Calculated properties

| Formula | Space group | System | Theory | Remark | Result | measured |
|---|---|---|---|---|---|---|
| GeAs2 | Pa-3 | - | DFT-LDA | - | average DOS within approximately ±0.4 eV of the Fermi level 0.332 states/eV per atom | - |
| CuSeO3 | No. 2 | on the lattice of AgSeO3 | rVV10 | - | net magnetization 0.20 Bohr magnetons per atom | unstrained CuSeO3 (Pnma): saturation moment per atom = 0.14 μB (powder, magnetometry) |
| Cu2TiAs2 | P-3m1 | - | r2SCAN meta-GGA | without LO-TO splitting | ω_max(Γ) 224 cm^-1 | - |
| LiAuMoO4 | No. 82 | - | DFT (PBEsol) | - | volume 15.2 Å^3/atom | - |